DFT results

crystal & symmetry & case & method & remark & result & experimental value \\
\hline
tetragonal YBiO2I2 & No. 99 & +3% biaxial strain in (001), no Poisson relaxation & rVV10 & without LO-TO splitting & highest optical phonon frequency at Γ 421 1/cm & - \\
quaternary Heusler MnCoNiSn & - & - & r2SCAN meta-GGA & - & DOS within ~0.2 eV of EF 0.240 states/eV per atom; average band velocity magnitude at EF 7.354 10⁵ m/s; spin polarization around the Fermi energy 28.80 %; largest on-site spin moment 3.876 μ_B & - \\
Sc4MoWN8 & F222 & - & DFT (PBEsol) & - & incompressibility 152 GPa & - \\
rhombohedral CsLuSeTe & No. 160 & - & DFT (PBEsol) & - & εs 13.7 & - \\
ScNiAs & F-43m & - & PET-OMat-S (machine-learned potential) & - & incompressibility 106 GPa & - \\
monoclinic SnGe5P6 & No. 8 & - & LDA+SOC & - & DOS within ~0.4 eV of EF 0.085 states/eV per atom & - \\
cubic Ba2RuInO6 & No. 225 & - & DFT (PBEsol) & not the ground state; without LO-TO splitting & highest optical phonon frequency at Γ 760 1/cm & - \\
YScS2 & P4/mmm & - & r2SCAN meta-GGA & - & average volume per atom 19.6 Å³ per atom & - \\
ScInN2 & C2/m & +2.4% uniaxial strain along [001] & LAK & - & calculated band gap Eg 2.05 eV & - \\
hexagonal Li2Cu2SeTe & No. 187 & - & PET-MAD-S 1.6 (machine-learned potential) & without LO-TO splitting & highest optical phonon frequency at Γ 280 1/cm & - \\
tetragonal CaCo2SiSb & No. 107 & - & DFT (PBEsol) & without LO-TO splitting & highest optical phonon frequency at Γ 395 1/cm & - \\
tetragonal VMnAl & No. 107 & - & DFT (PBEsol) & - & min. optical phonon freq. at Γ (imag. as negative) 209.9 1/cm & - \\
NaIn2BiI6 & R3 & - & HISS & - & Debye temperature (elastic) 77.95 K & - \\
tetragonal Pd7Pb & No. 139 & - & r2SCAN+SOC & - & average volume per atom 15.8 Å³ per atom & - \\
monoclinic HfZrSnSe5Te & No. 8 & - & rVV10 & - & ΔEf -0.88 eV/atom & - \\
orthorhombic NiAl3 & No. 47 & - & PBEsol+DMFT & - & largest lasting magnetic moment of any d shell in the paramagnetic regime 0.036 μ_B; largest equal-time local magnetic moment of any d shell 0.979 μ_B; QP mass enhancement 1.097 & - \\
TiTaV2Ge2 & P4mm & - & WC & - & DOS within ~0.2 eV of EF 0.453 states/eV per atom & - \\
orthorhombic WMoSiGe3 & No. 38 & - & optB86b-vdW & - & calculated band gap Eg 0.00 eV & - \\
monoclinic Ag2Te2Se & No. 12 & shear strain of +3.6% between the [100] and [010] directions & HISS & - & DOS within ~0.2 eV of EF 0.336 states/eV per atom; strain energy 0.805 meV per atom; shear stress 0.266 GPa & - \\
cubic ScIrNiIn & No. 216 & - & HSE06 hybrid DFT & without LO-TO splitting & highest optical phonon frequency at Γ 248 1/cm & - \\
orthorhombic CaLaPd6Au4 & No. 71 & - & MACE-MPA-0 (machine-learned potential) & - & Voigt–Reuss–Hill shear modulus 41.99 GPa; Young's modulus (Voigt–Reuss–Hill average) 111.5 GPa; Poisson's ratio from the Hill-averaged bulk and shear moduli 0.327; longitudinal sound velocity vl (polycrystalline) 3.818 km s⁻¹; transverse sound velocity vt of the polycrystalline aggregate 1.934 km s⁻¹; Debye temperature (elastic) 238.6 K & - \\
Mg2SiO4 & I-42d & at 6 GPa & r2SCAN+D3(BJ)-ATM & without LO-TO splitting & highest optical phonon frequency at Γ 987 1/cm & Mg2SiO4 (Fd-3m) at ambient pressure: highest zone-centre phonon = 834 cm⁻¹ (Raman) \\
GaAlN2 & R3m & - & PET-OMAD-S (machine-learned potential) & - & Voigt–Reuss–Hill shear modulus 106.7 GPa; Young's modulus (Voigt–Reuss–Hill average) 269.1 GPa; elastic constant C11 360.3 GPa; elastic constant C12 117.7 GPa; elastic constant C13 85.99 GPa; elastic constant C33 389.1 GPa & - \\
tetragonal K2Na2OSe & No. 99 & +0.8% biaxial strain parallel to (100) & HSE06 hybrid DFT & - & calculated lowest direct band-gap energy E_dir 2.760 eV & - \\
rhombohedral ScIn3Se6 & No. 160 & - & PET-OMat-S+D3(BJ) (machine-learned potential) & - & average volume per atom 24.8 Å³ per atom & - \\
tetragonal Cu2InBTe4 & No. 82 & - & PET-MAD-S 1.6 (machine-learned potential) & - & average volume per atom 25.8 Å³ per atom & - \\
cubic TaPt3 & No. 221 & - & EAM (force field) & - & average volume per atom 15.8 Å³ per atom & TaPt3 (Pmmn): volume = 15.39 Å³/atom (diffraction) \\
monoclinic CaPdCl5 & No. 15 & - & SevenNet-0 (machine-learned potential) & - & min. optical phonon freq. at Γ (imag. as negative) -142.0 1/cm & - \\
rhombohedral CdGaAsS & No. 160 & +2% biaxial strain parallel to (0001) & r2SCAN meta-GGA & - & cell length a 4.132 Å; length of lattice vector c 19.99 Å; mass density 4.873 g/cm^3; average nearest-neighbor distance 2.435 Å; minimum first-shell distance around As 2.496 Å; distance from As to its farthest first-shell neighbor 2.617 Å & - \\
rhombohedral Bi2S3 & No. 167 & - & DFT (PBEsol) & - & min. optical phonon freq. at Γ (imag. as negative) 45.09 1/cm; directionally averaged lattice thermal conductivity κL at 300 K 1.557 W/m·K; κL perpendicular to c at 300 K 1.504 W/m·K; c-axis lattice thermal conductivity at 300 K 1.664 W/m·K; isotropic average of the lattice thermal conductivity tensor at 300 K in the absence of isotopic disorder 1.559 W/m·K & Bi2S3 (Pnma): thermal conductivity = 0.8 W/(m K) (undoped bulk), thermal conductivity = 0.87 W/(m K) (polycrystal, 295 K), thermal conductivity = 2 W/(m K) \\
VNbP2 & Pmc21 & on the lattice of VWP2 & optB88-vdW & - & DOS within ~0.2 eV of EF 0.440 states/eV per atom & - \\
KRb3Tl2I6 & C2 & - & DFT (PBEsol) & doubtful & harmonic mean of the directional hole effective masses 0.937 mₑ & - \\